First-principles data

CaZn in Cmcm by MACE-MPA-0 (machine-learned potential) (remark: without LO-TO splitting) → top zone-centre optical mode 164 cm⁻¹
La6LuScO2 in Fm-3m, -0.5% biaxial strain in the (001) plane by PBEsol (remark: without LO-TO splitting) → top zone-centre optical mode 347 cm⁻¹
monoclinic BaMo$_{2}$O$_{8}$Sr in Pm, -1.6% biaxial strain in the (100) plane by HSE06 (remark: without LO-TO splitting) → top zone-centre optical mode 959 cm⁻¹; vs experimental value: unstrained BaMo2O8Sr (alloy, I41/a): highest zone-centre phonon 892 cm⁻¹ (FT-Raman)
monoclinic LaNaSe$_{4}$Sr$_{2}$ in P2/m by r²SCAN (remark: without LO-TO splitting) → top zone-centre optical mode 179 cm⁻¹
tetragonal C$_{2}$Ge$_{3}$La$_{2}$SiW$_{4}$ in I4mm, +1.6% uniaxial strain along [110], other dimensions held by PET-MAD-S 1.6 (machine-learned potential) (remark: without LO-TO splitting) → top zone-centre optical mode 734 cm⁻¹
MgZnSi in F-43m, on the lattice of MgZnGa by HSE06 (remark: without LO-TO splitting) → top zone-centre optical mode 222 cm⁻¹
orthorhombic BrILa$_{2}$S$_{2}$ in Pmm2 by rVV10 (remark: doubtful: it relaxed to a cell whose proportions differ from the given one's by over 8%; without LO-TO splitting) → top zone-centre optical mode 259 cm⁻¹
Ga2Sc3N5 in R3m by PBEsol (remark: without LO-TO splitting) → top zone-centre optical mode 702 cm⁻¹
rhombohedral GePd$_{2}$SiTi$_{2}$ in R3m, -1.2% biaxial strain in the (0001) plane by PBEsol (remark: without LO-TO splitting) → top zone-centre optical mode 319 cm⁻¹
rhombohedral CuInO$_{6}$Si$_{2}$ in R32 by r²SCAN (remark: without LO-TO splitting) → top zone-centre optical mode 839 cm⁻¹
In6As5Sb in Pmm2 by r²SCAN (remark: without LO-TO splitting) → top zone-centre optical mode 224 cm⁻¹
tetragonal Ca$_{2}$NSbSr in P4/mmm by GAM (remark: without LO-TO splitting) → top zone-centre optical mode 290 cm⁻¹
orthorhombic MnTi$_{3}$ in Immm by r²SCAN (remark: without LO-TO splitting) → top zone-centre optical mode 282 cm⁻¹
GaAsS4 in I-4, on the lattice of InAsS4 by r²SCAN (remark: without LO-TO splitting) → top zone-centre optical mode 392 cm⁻¹
orthorhombic AsSZn in Pmn2$_{1}$ by SevenNet-l3i5 (machine-learned potential) (remark: without LO-TO splitting) → top zone-centre optical mode 348 cm⁻¹
trigonal Cd$_{5}$Cu in P$\bar{3}$m1 by PBEsol (remark: without LO-TO splitting) → top zone-centre optical mode 189 cm⁻¹